Computed values

When Sb substituting for Se (site 2 of 3) in In3GaSe3S [P3m1] (1 in 12) is calculated with PBE+D3(BJ) (remark: doubtful), the total spin moment per cell is 0.222 μ_B and the largest local spin magnetic moment μ_spin is 0.043 μ_B.

When the hexagonal close-packed zinc(0001) surface (film 4.9 angstroms in thickness) is calculated with DFT (PBEsol) (remark: doubtful: it includes the strain energy of another functional's geometry), the surface energy σ is 0.75 J/m². Experiment gives it a surface energy of 0.575 J/m² (hcp, single crystal, (0001) face, cleavage).

When the rock-salt calcium selenide(110) surface (film 8.4 angstroms in thickness) is calculated with HSE06 hybrid DFT, the electron affinity is 2.18 eV. As measured, CaSe (Fm-3m) has an electron affinity of 2.32 eV (temperature dependence of conductivity and thermionic emission).

We ran DFT (PBEsol) on a neutral Ta_Nb center in ordered Ta0.75Nb0.25 [Fm-3m] (supercell size: 32 atoms) and found that its electronic density of states near the Fermi level (within about 0.4 eV) is 1.283 states/eV per atom.

When the distrontium cuprate(010) surface [Immm] (film 5.9 angstroms in thickness) is calculated with DFT (PBE), the electronic density of states near the Fermi level (within about 0.2 eV) is 0.324 states/eV per atom.

We ran DFT (PBE) on the Mg2PBr(11-20) surface [R3m] (film 4.2 angstroms in thickness) and found that its ionization potential is 5.32 eV.

When a neutral Ge_i center in MgGeNSb [P3m1] (supercell size: 36 atoms) is calculated with r2SCAN meta-GGA, the electronic density of states near the Fermi level (within about 0.4 eV) is 0.082 states/eV per atom.

We ran DFT (PBE) on SnCdSiGeO7 [P1] and found that its volume per atom is 12.9 Å^3/atom.

We ran rSCAN on a freestanding sheet of orthorhombic germanium monosulfide [Pnma] (layer count 2) (remark: doubtful) and found that its electron effective mass is 1.23 mₑ.

We ran HSE06@PBE on the ordered Ga0.5Al0.5As(100) surface [Pmn21] (film 12.2 angstroms in thickness) and found that its computed smallest direct gap is 1.642 eV.

We ran DFT-LDA on a freestanding sheet of Hf2SSe2Te [Pm] (1 monolayer) (remark: doubtful) and found that its work function is 5.06 eV.

We ran Stillinger-Weber (force field) on Cd4ZnS4Te [I-4m2] and found that its incompressibility is 63 GPa.

When the ordered In2S2.5Se0.5(100) surface [C2] (film 9.7 angstroms in thickness) is calculated with vdW-DF-cx (remark: doubtful: it includes the strain energy of another functional's geometry), the surface energy σ is 0.56 J/m².

We ran DFT (PBEsol) on a neutral V_N center in ordered W0.5Mo0.5N [P63/mmc] (supercell size: 32 atoms) and found that its average outward displacement of the defect's nearest neighbors is -0.018 Å and its maximum atomic displacement in the host lattice is 0.028 Å.

When the L12 AuCu3(111) surface (film 4.4 angstroms in thickness) is calculated with DFT (PBE), the work function is 4.74 eV.

When a neutral Al vacancy (next to 8 Al and 4 Co) in CoAl5 [P2/m] (36-atom cell) is calculated with DFT (PBEsol), the average outward displacement of the defect's nearest neighbors is -0.060 Å and the maximum atomic displacement in the host lattice is 0.559 Å.